Calculated properties

Formula	Space group	Case	Method	Mean atomic volume [A^3/atom]	observed
Cs₂PbGe	#73	-	DFT (r2SCAN)	44	-
NaCa₂Ga₂N₂F	#139	-	DFT (r2SCAN)	15	-
(SF₃)(BF₄)	#198	-	rev-vdW-DF2	19	(SF3)(BF4) (Pnma): volume = 13.77 Å³/atom (diffraction)
Na₂PbNiO₄	#12	-	r2SCAN+U	12	-
BiAsO3	Cc	-	r2SCAN+D4	16	-
AgBi4Te2	P3m1	-	r2SCAN+rVV10	32	-
MoRe	P42/mmc	-	DFT (r2SCAN)	15	-
CaAlB₃O₇	#7	-	DFT (r2SCAN)	9	CaAlB3O7 (Cmme): volume = 8.51 Å³/atom (diffraction)
Li₂CdCl₄	#91	-	DFT (r2SCAN)	22	-
K8TaMo7O24	P4/mmm	-	DFT (r2SCAN)	12	-
W₂SiS₆	#39	-	optB86b-vdW	23	-
Zn3TiVN5	P21	-	DFT (r2SCAN)	12	-
rock-salt CdTe	#225	no spin	DFT (r2SCAN)	28	CdTe (F-43m): volume = 34.01 Å³/atom (diffraction)
Na2LiMgB6C6	P312	-	DFT-PBEsol	10	-
HfZn₅	#216	-	DFT (r2SCAN)	15	-
ZnTiO₃	#46	-	DFT (r2SCAN)	11	-